Task: estimate the rev-vdW-DF2 result for PdIn2I8 [C2/m].
Answer: atomic volume 41 A^3/atom

Task: estimate the DFT (r2SCAN) result for LiBiBeO₃ [#2].
Answer: atomic volume 14 A^3/atom

Q: What does HSEsol give for KSnAs [#160]?
A: The atomic volume is 31 A^3/atom.
When KSnAs (P63mc) is measured, the volume is 31.21 Å³/atom (diffraction).

Task: estimate the DFT (r2SCAN) result for BaMnCoP₂ [#123].
Answer: atomic volume 19 A^3/atom

Q: What does DFT (r2SCAN) give for Pd₃Pb₂S₂ [#166]?
A: The atomic volume is 21 A^3/atom.

Task: estimate the hybrid DFT (HSE06) result for NaGdSiS4 [P21].
Answer: atomic volume 23 A^3/atom

Q: What does HSE06+D3 give for Hg3Te2Cl2 [I213]?
A: The atomic volume is 28 A^3/atom.
As measured, it has a volume of 29.01 Å³/atom (diffraction).

Q: What does DFT (r2SCAN) give for Y₂NiIr₆ [#166]?
A: The atomic volume is 17 A^3/atom.

Q: What does DFT (r2SCAN) give for YThFe₄Ge₄ [#123]?
A: The atomic volume is 17 A^3/atom.

Task: estimate the DFT (r2SCAN) result for ScPtAl2 [Cmcm].
Answer: atomic volume 17 A^3/atom

Q: What does DFT (r2SCAN) give for MnCo₃ [#225]?
A: The atomic volume is 12 A^3/atom.

Q: What does DFT (r2SCAN) give for La₃Pt₂Sn₃ [#63]?
A: The atomic volume is 26 A^3/atom.

Q: What does r²SCAN+rVV10 give for RuBrCl7 [P-1]?
A: The atomic volume is 27 A^3/atom.

Q: What does r²SCAN+rVV10 give for vacancy-ordered double perovskite Tl2ZrCl6 [Fm-3m]?
A: The atomic volume is 27 A^3/atom.

Task: estimate the DFT (r2SCAN) result for NaLi2N [Fm-3m].
Answer: atomic volume 9 A^3/atom
When NaLi2N (Cmmm) is measured, the volume is 13.53 Å³/atom (diffraction).

Q: What does r²SCAN+rVV10 give for CsFeCu₃As₂ [#62]?
A: The atomic volume is 19 A^3/atom.

Q: What does DFT-PBE give for K₄MgAs₂ [#115]?
A: The atomic volume is 31 A^3/atom.

Q: What does DFT (r2SCAN) give for BaRhPt3Au [P-6m2]?
A: The atomic volume is 20 A^3/atom.

Task: estimate the DFT-PBE result for Li₂MoO₄ [#121].
Answer: atomic volume 14 A^3/atom
In experiments on Li2MoO4 (R-3), the volume is 13.49 Å³/atom (150 K, diffraction).

Q: What does rev-vdW-DF2 give for S₂O₄Cl₂ [#1]?
A: The atomic volume is 20 A^3/atom.

Task: estimate the DFT-PBE result for ZrMnGe [#62].
Answer: atomic volume 17 A^3/atom

Q: What does DFT (r2SCAN) give for high-pressure clinoenstatite (MgSiO₃)?
A: The atomic volume is 10 A^3/atom.
In experiments on MgSiO3 (Pbca), the volume is 10.39 Å³/atom (diffraction).

Task: estimate the r²SCAN+rVV10 result for RaCd₂As₂ [#164].
Answer: atomic volume 28 A^3/atom

Task: estimate the DFT-PBE result for B2 TiPt.
Answer: atomic volume 16 A^3/atom
When TiPt (Pm-3m) is measured, the volume is 16.26 Å³/atom (diffraction).